Calculated properties

Q: What does r2SCAN give for the (120) surface of NaZnSnAs (space group P212121)?
A: The surface formation energy is 0.48 J m⁻².

Q: What does r2SCAN give for NbBe2C2 (space group P63/mmc)?
A: The shear modulus μ is 204 GPa and the tensile modulus is 481 GPa.

Q: What does r2SCAN give for rutile chromium dioxide?
A: The mean atomic volume is 9.4 Å³ per atom.
As measured, it has a volume of 9.50 Å³/atom (diffraction).

Q: What does r²SCAN+U give for FeMn₂O₃ (space group C2/m, No. 12)?
A: The bulk modulus is 160 GPa.